Calculated properties

According to DFT-PBE, SnSi2O6 (C222) (at 12 GPa) has a calculated density of 4.204 g/cm³, a ⟨d_NN⟩ of 1.662 angstrom and a mean Sn-site bond distance (CN = 4) of 1.950 angstrom.

According to PBE+D3(BJ), NaH (Fm-3m) (+1.2% [001] uniaxial strain) (remark: doubtful) has a hole effective mass m_h* harmonically averaged over directions of 1.480 m₀.

At the DFT-PBEsol level, La2PtSi6 (Amm2) shows a cell parameter a of 4.086 angstrom, a lattice parameter b of 3.987 angstrom, a lattice parameter c of 22.07 angstrom, a calculated density of 5.924 g/cm³ and a ⟨d_NN⟩ of 2.531 angstrom.

At the DFT-PBEsol level, InGa2ScN4 (P3m1) (+1% [0001] uniaxial strain) (remark: doubtful) shows an average electronic part of the relative permittivity of 6.811.

At the DFT-PBE level, hexagonal CdTe shows a bulk elastic modulus of 38 GPa. Experimentally, CdTe (F-43m) has a bulk modulus of 43.7 GPa.

According to PW91, zinc-blende ZnSe (F-43m) (+1% biaxial strain in the (111) plane) has a computed direct band gap of 0.993 eV. In the lab, unstrained ZnSe (sphalerite, F-43m) shows a band gap of 2.58 eV (at Γ).

At the DFT-PBE level, FeZnPBr (Pm) ((100)-plane biaxial strain: +1.6%, cell clamped out of plane) shows a ⟨d_NN⟩ of 2.465 angstrom, a shortest P nearest-neighbour distance of 2.313 angstrom and a maximum first-shell P–neighbour separation r_max of 2.527 angstrom.

According to TPSS, Cd4HfSnO8 (P2/m) (at a pressure of 5 GPa) (remark: doubtful) has a hole effective mass m_h* harmonically averaged over directions of 2.064 m₀.

At the PBE0 level, Mo3WSe8 (Pmm2) shows a computed bandgap of 1.9 eV.

According to GFN1-xTB (tight binding), In2GaAl3P6 (P-4m2) (biaxially strained by -1% in the (110) plane) has a cell volume per atom of 23 A^3/atom.

According to DFT-PBE, NbTi3O8 (C2/m) (biaxially strained by -0.75% in the (001) plane) has a cell volume per atom of 11 A^3/atom.

At the MACE-MPA-0 (machine-learned potential) level, 3C-SiC (F-43m) (biaxially strained by +0.5% in the (001) plane) (remark: without LO-TO splitting) shows a highest phonon wavenumber at q = 0 (without LO–TO splitting) of 740 1/cm. In the lab, unstrained SiC (3C (zinc blende), F-43m) shows a highest zone-centre phonon of 797.5 cm⁻¹ (292 K, FTIR reflectance).

According to DFT-PBEsol, ThB6 (Pm-3m) (biaxially strained by +0.8% in the (001) plane) has a near-Fermi-level density of states (DOS, window half-width ≈ 0.2 eV) of 0.230 states/eV per atom, a strain energy of 2.181 meV per atom and a ⟨σ_∥⟩ (tension positive) of 4.364 GPa.

According to DFT-PBE, Cs2SrPbCl6 (P4/mmm) has a cell volume per atom of 38 A^3/atom.

At the PET-OMat-S (machine-learned potential) level, NbWCrSi6 (I4mm) shows a Hill shear modulus of 141.9 GPa, an E_Hill of 340.1 GPa, an elastic stiffness coefficient c11 of 303.9 GPa, an elastic stiffness coefficient c12 of 133.6 GPa, an elastic stiffness coefficient c13 of 100.5 GPa and an elastic stiffness coefficient c33 of 419.9 GPa.

According to DFT-PBE, HfSi5C6 (P3m1) (remark: doubtful: it includes the strain energy of another functional's geometry) has a ΔE_f of -0.2 eV per atom.

According to DFT (LDA), wurtzite AlN (P63mc) has a computed bandgap of 4.6 eV. In experiments on it, the band gap is 6.2 eV (adamantine, 300 K).

According to DFT-r2SCAN, Sc2Pd3Al3 (P-4m2) (biaxially strained by +0.75% in the (001) plane) has a near-Fermi-level density of states (DOS, window half-width ≈ 0.2 eV) of 0.707 states/eV per atom, a strain energy of 1.007 meV per atom and a ⟨σ_∥⟩ (tension positive) of 1.098 GPa.

At the SevenNet-0 (machine-learned potential) level, BiGaN2 (P3m1) (remark: without LO-TO splitting) shows a highest phonon wavenumber at q = 0 (without LO–TO splitting) of 551 1/cm.

At the PET-OMAD-S (machine-learned potential) level, ScAlBi2 (R-3m) (remark: without LO-TO splitting) shows a highest phonon wavenumber at q = 0 (without LO–TO splitting) of 182 1/cm.

According to DFT-PBE, In5Au2Sb7 (R3m) has a near-Fermi-level density of states (DOS, window half-width ≈ 0.4 eV) of 0.334 states/eV per atom.

At the DFT-PBEsol level, tetragonal LaC2 (I4/mmm) shows a ρ_0λ within the basal plane of 14.30 10⁻¹⁶ Ω m² and a ρλ product along [001] of 9.814 10⁻¹⁶ Ω m².

At the DFT-PBEsol level, MnCo4Ni3 (P-4m2) (-2% [001] uniaxial strain) shows a net magnetization of 1.4 μB per atom.

According to SCAN, famatinite-type Ga3AlAs4 has a hole effective mass m_h* harmonically averaged over directions of 0.139 m₀.

At the DFT-PBE level, In4PAs3 (Cm) shows a ΔE_f of -0.2 eV per atom.

According to DFT (LDA), CaCu2Si2 (I4/mmm) (at a pressure of 2 GPa) has a computed bandgap of 0.0 eV.

According to revTPSS, InBAlN3 (P2_1) (-2.4% [010] uniaxial strain) has a computed bandgap of 2.2 eV.

At the PET-MAD-S 1.6 (machine-learned potential) level, AgAl (Pmmn) (biaxially strained by -1.2% in the (010) plane) (remark: without LO-TO splitting) shows a highest phonon wavenumber at q = 0 (without LO–TO splitting) of 275 1/cm.

At the LDA (VWN) level, Co2Ni5 (Immm) shows a near-Fermi-level density of states (DOS, window half-width ≈ 0.2 eV) of 1.285 states/eV per atom, a DOS spin polarization near E_F of -74.02 % and a largest local magnetic moment (spin contribution) of 1.643 Bohr magnetons.

According to rev-vdW-DF2, NiSnCl6 (R3) (on the lattice of NiSnBr6) has a net magnetization of 0.2 μB per atom.

According to mBJ, CuCrO2 (C2/m) (+0.5% biaxial strain in the (001) plane) has a net magnetization of 0.0 μB per atom.

According to rigid-ion Morse (force field), MgZn7O8 (C2/m) (biaxially strained by +0.5% in the (001) plane) has a cell volume per atom of 9 A^3/atom.